Calculated properties

[r2SCAN meta-GGA] Ba₃RuN₃ [#63]: volume = 21.3 Å³/atom
[r²SCAN+rVV10] Rb₄Ru₂OCl₁₀ [#139]: volume = 26.5 Å³/atom
[r2SCAN meta-GGA] Nb4AuAl [Cmmm]: volume = 17.4 Å³/atom
[r²SCAN+rVV10] BaLaPd₂Sb₂ [#164]: volume = 27.5 Å³/atom
[r2SCAN meta-GGA] Ru₂Ir₃ [#11]: volume = 13.9 Å³/atom
[r2SCAN meta-GGA] Ce₃Sb₂N₂ [#12]: volume = 23.2 Å³/atom
[r²SCAN+U+rVV10] CuPdCl4 [C2/m]: volume = 24.0 Å³/atom
[r2SCAN meta-GGA] KFeInH₆ [#149]: volume = 11.8 Å³/atom
[r2SCAN meta-GGA] La4Au3In [Pmm2]: volume = 28.9 Å³/atom
[r2SCAN meta-GGA] dolerophanite (Cu₂O(SO₄)): volume = 11.9 Å³/atom [measured: volume 11.94 Å³/atom (diffraction)]
[r2SCAN meta-GGA] Y2NiAuC [P4/mmm]: volume = 18.2 Å³/atom
[r²SCAN+rVV10] Tl₃UPu₂Te₆ [#12]: volume = 35.6 Å³/atom
[r2SCAN meta-GGA] V₂MnNiIr₂Al₂ [#115]: volume = 13.2 Å³/atom
[r²SCAN+U] CoW(PO₄)₂ [#11]: volume = 11.8 Å³/atom
[r2SCAN meta-GGA] Zr₂NbSi₂ [#127]: volume = 17.8 Å³/atom
[r2SCAN meta-GGA] YRu₂SiP [#107]: volume = 16.0 Å³/atom
[r2SCAN meta-GGA] Ba₂Au₄ZnSn₃ [#115]: volume = 25.4 Å³/atom
[r2SCAN meta-GGA] LiSrHg₂F₈ [#2]: volume = 14.3 Å³/atom
[r2SCAN meta-GGA] ZrCo₃Ge₂ [#12]: volume = 13.9 Å³/atom
[r2SCAN meta-GGA] LaZn₂Si₂ [#139]: volume = 18.6 Å³/atom
[r2SCAN meta-GGA] Sr₂Pd₆As₃ [#189]: volume = 19.4 Å³/atom
[r2SCAN meta-GGA] Sc₄OsCd₃ [#123]: volume = 20.4 Å³/atom
[r2SCAN meta-GGA] Hf₄ZnGa₃ [#25]: volume = 18.4 Å³/atom
[r2SCAN meta-GGA] Rh₁₂Si₅ [#87]: volume = 13.5 Å³/atom
[r2SCAN meta-GGA] Sc₃Zr₂In₃ [#71]: volume = 22.6 Å³/atom
[r2SCAN meta-GGA] VMoNi₆ [#25]: volume = 11.2 Å³/atom
[r²SCAN+rVV10] RbTlGe2Cl6 [C2/c]: volume = 30.1 Å³/atom
[r²SCAN+rVV10] GdPaTe₄ [#44]: volume = 30.4 Å³/atom
[r²SCAN+rVV10] InSn₂Te₄ [#122]: volume = 33.8 Å³/atom
[r2SCAN meta-GGA] CaMn₆GaGe₅ [#187]: volume = 15.7 Å³/atom
[r²SCAN+rVV10] C10H12CuN8O [P-1]: volume = 9.8 Å³/atom
[r2SCAN meta-GGA] ZrTi₂Ni₃PdAs₄ [#6]: volume = 15.6 Å³/atom